Calculated properties

Compound; Space group; System; experimental value; Method; Remark; Result
Mg2HgO3; C2/m; -; -; r2SCAN+D3(BJ); -; "mean distance from Hg to its 2 nearest neighbours 2.316 Å; mean distance from Mg to its 2 nearest neighbours 2.096 Å"
Sc2In3AlN6; P2/m; P replacing N (next to 2 Al, 3 In and 1 Sc), on 1 of 12 sublattice sites; -; DFT (r2SCAN); -; "lattice constant a 5.799 Å; lattice constant b 3.218 Å; lattice constant c 8.011 Å; mean distance from the doped site to its 6 nearest neighbours 2.461 Å; change in volume per atom 7.495 %"
ordered Mg0.5Zn0.5La; Fm-3m; -; -; DFT (PBEsol); without LO-TO splitting; highest zone-center phonon frequency 209 cm-1
Ni3Al8; C2/m; Cu substituting for Ni (next to 12 Al), 1 in 9; -; DFT (r2SCAN); -; density of states within about 0.4 eV of the Fermi level 0.441 states/eV per atom
gamma′-Ni3Al; Pm-3m; Li substituting for Ni, 1 in 24; -; DFT (r2SCAN); -; "lattice constant a 3.530 Å; mean distance from the doped site to its 12 nearest neighbours 2.511 Å; change in volume per atom 0.264 %"
FrAsSe3(100) surface; P2_1; film thickness 4.9 Å; -; hybrid DFT (HSE06); -; calculated smallest direct gap 1.289 eV
MgLaCuP2; P3m1; Sb substituting for Mg, 1 in 6; -; DFT (PBEsol); -; substitution energy 2.88 eV
Zn3Mo2O9; P2_1/m; Bi replacing Mo (site 2 of 2), on 1 of 4 sublattice sites; -; DFT (r2SCAN); -; "net spin moment of the cell 1 μB; largest spin moment on one atom 0.222 μB"
In3NSb2; I-4m2; neutral N vacancy, 30-atom cell; -; DFT (PBEsol); -; density of states within about 0.4 eV of the Fermi level 0.302 states/eV per atom
CaPd12; P6/mmm; -; -; HSEsol; -; density of states within about 0.4 eV of the Fermi level 0.844 states/eV per atom
WPtAu(101) surface; P4/nmm; film thickness 8.1 Å; -; optB88-vdW; doubtful: it includes the strain energy of another functional's geometry; surface energy 1.97 J/m2
Hf6FeCo2N6; Fmmm; -; -; PET-OMat-S (machine-learned potential); -; bulk modulus 239 GPa
CaFeSn3; I4mm; -; -; DFT (PBEsol); without LO-TO splitting; highest zone-center phonon frequency 274 cm-1
CsSnFBr2; P-1; neutral interstitial Br, 30 atoms/cell; -; DFT (r2SCAN); -; "net spin moment of the cell 1 μB; largest spin moment on one atom 0.149 μB"
TaVIr2Ge2; Pm; neutral antisite Ir on the Ta sublattice (site 2 of 4), 48-atom supercell, referenced to the pure elements; -; SG4; doubtful: it includes the strain energy of another functional's geometry; formation energy 2.60 eV
C3NH5Br; -; I replacing Br in a sheet, doped with 25% iodine; -; PBEsol+D3; doubtful; ionization energy 6.60 eV
B20 nickel monosilicide; -; Ti replacing Ni, on 1 of 16 sublattice sites; -; MGGAC; doubtful: the average over energy may be far from the value at the Fermi level itself, and can even change the other way; density of states within about 0.4 eV of the Fermi level 0.300 states/eV per atom
In2Al5As4Sb3; Cm; -; -; DFT (PBEsol); -; calculated gap between filled and empty levels 0.000 eV
Y2Ni2Cu3(100) surface; C2/m; film thickness 8.8 Å; -; SevenNet-l3i5 (machine-learned potential); -; surface energy 0.96 J/m2
Ag3Cu2; I4/mmm; Au replacing Cu, on 1 of 10 sublattice sites; -; hybrid DFT (HSE06); doubtful; density of states within about 0.4 eV of the Fermi level 0.199 states/eV per atom
ordered SnS1.2Se0.8; P3m1; neutral vacant S site (site 5 of 6), 45 atoms/cell; undoped SnS1.2Se0.8 (alloy, P-3m1): band gap 1.71 eV (300 K, piezoreflectance); HSE06+D3(BJ); -; "calculated widest gap near the Fermi level 1.312 eV; calculated gap between filled and empty levels 1.312 eV"
Hf2Ti6C5; Cm; -; -; DFT (LDA); -; density of states within about 0.4 eV of the Fermi level 0.512 states/eV per atom
K2CaCdSb2; P-4m2; In replacing Cd, on 1 of 4 sublattice sites; -; vdW-DF-cx; doubtful: it includes the strain energy of another functional's geometry; substitution energy 0.51 eV
Zr3Co2Ag; P4/mmm; -; -; DFT (PBEsol); doubtful: the cells may be in different spin or electronic states, so their differences needn't come from the stated change; density of states within about 0.4 eV of the Fermi level 1.127 states/eV per atom
CsVMo2O8; P-3; W replacing Mo, on 1 of 6 sublattice sites; -; r2SCAN0; -; "net spin moment of the cell 6 μB; largest spin moment on one atom 1.822 μB"
ScPdAuCu; I-4m2; Ni replacing Pd, on 1 of 8 sublattice sites; -; DFT (PBEsol); -; substitution energy 0.81 eV
Ge2Te3; P-31m; free-standing 2D crystal, thickness of 2 layers; -; rVV10; doubtful; density of states within about 0.2 eV of the Fermi level 0.473 states/eV per atom
Ti4Zr2C5; C2/m; Nb replacing Zr, on 1 of 6 sublattice sites; -; TM; -; density of states within about 0.4 eV of the Fermi level 0.458 states/eV per atom
La2NiN2; I4/mmm; neutral N vacancy, 25-atom cell, from the pure elements; -; r2SCAN+rVV10; -; formation energy 3.25 eV
AgHS; C2/m; Se replacing S, on 1 of 16 sublattice sites; -; DFT (r2SCAN); -; substitution energy 0.27 eV
Rb2NaAs; P6_3/mmc; -; -; hybrid DFT (HSE06); -; volume 36.4 Å³/atom
BaAgIn6; P4/mmm; -; -; hybrid DFT (HSE06); -; density of states within about 0.4 eV of the Fermi level 0.290 states/eV per atom